At the PBEsol level, the (001) surface of Ta2NbGe6 (C222) (13.5 Å film) shows a DOS near E<sub>F</sub> (about ±0.2 eV) of 0.647 states/eV per atom.
According to PET-MAD-S 1.6 (machine-learned potential), Ge<sub>2</sub>Sb<sub>2</sub>Te<sub>5</sub> (GST-225) (No. 8) has a ΔE<sub>f</sub> of -0.1 eV/atom. Experimentally, Ge2Sb2Te5 (layered tetradymite-like, P-3m1) has a formation enthalpy of -96.16 kJ/mol (298 K, silver-saturated, extrapolated from 455-505 K, EMF of galvanic cells).
According to HSE06, a (001) film of KCl (about 12 Å thick) has a calculated smallest direct gap of 6.237 eV.
At the PBEsol level, ordered Sn<sub>0.25</sub>Ge<sub>0.5</sub>Si<sub>0.25</sub>O<sub>2</sub> (No. 3) shows an a-axis lattice constant of 4.372 Å, a b of 5.377 Å, a c lattice constant of 4.851 Å, a ρ of 6.118 g/cm3, a nearest-neighbor distance averaged over all atoms of 1.846 Å and a β (conventional cell) of 90.75 degrees.
According to PBE, Al<sub>2</sub>CTe (No. 160) has an arithmetic mean of the Voigt and Reuss shear moduli of 38.51 GPa, a VRH Young's modulus of 95.04 GPa, a single-crystal elastic constant C11 of 153.7 GPa, a single-crystal elastic constant C12 of 31.46 GPa, a single-crystal elastic constant C13 of 21.64 GPa and a single-crystal elastic constant C33 of 95.20 GPa.
According to PBEsol, neutral Si on the Sn site (SiSn) in GeSi<sub>3</sub>C<sub>3</sub>Sn (No. 156) (32-atom cell) has a mean outward NN displacement Δr around the defect of -0.139 Å and a maximum host-atom displacement Δr<sub>max</sub> of 0.329 Å.
At the LDA level, a sheet of SnMoS2Se2 (Cm) (2 layers) (remark: doubtful: the k-mesh, or the interpolation on it, may be too coarse) shows a DOS near E<sub>F</sub> (about ±0.2 eV) of 0.311 states/eV per atom.
At the LDA level, In<sub>4</sub>N<sub>3</sub>Sb (No. 25) shows a ΔE<sub>f</sub> of -0.1 eV/atom.
At the PBEsol level, the (100) surface plane of ordered Ga<sub>0.8</sub>Al<sub>0.2</sub>Bi (No. 44) (9.0 Å film) shows a calculated bandgap energy of 0.2 eV.
At the PBE level, LuY<sub>2</sub>Ni<sub>3</sub>Sb<sub>3</sub> (No. 156) shows a bulk modulus B of 93 GPa.
At the LDA level, ordered TaTe<sub>1.5</sub>S<sub>0.5</sub> (No. 156) shows a DOS near E<sub>F</sub> (about ±0.4 eV) of 0.583 states/eV per atom.
According to PBEsol, YSc<sub>4</sub>N<sub>5</sub> (No. 139) has an a-axis lattice constant of 3.232 Å, a c lattice constant of 22.74 Å, a ρ of 4.738 g/cm3, a nearest-neighbor distance averaged over all atoms of 2.213 Å and an average distance d<sub>avg</sub> from Y to the 6 nearest atoms of 2.318 Å.
At the rev-vdW-DF2 level, the (001) surface of η-AuSn4 (Ccce) (10.0 Å film) shows a DOS near E<sub>F</sub> (about ±0.2 eV) of 0.454 states/eV per atom.
According to MACE-MPA-0 (machine-learned potential), a neutral missing Sc atom (VSc) (site 1 of 2) in cubic scandium(III) oxide (40-atom cell, Sc-rich) has a defect formation enthalpy ΔH<sub>f</sub> of 12.1 eV.
At the HSE06@PBE level, the (001) surface plane of NaCl (table salt) (11.2 Å film) shows a calculated bandgap energy of 6.4 eV. When bulk NaCl (Fm-3m) is measured, the band gap is 8.5 eV.
At the LDA level, the (010) surface plane of Ti<sub>3</sub>CN<sub>2</sub> (No. 71) (8.5 Å film) shows a WF of 3.5 eV.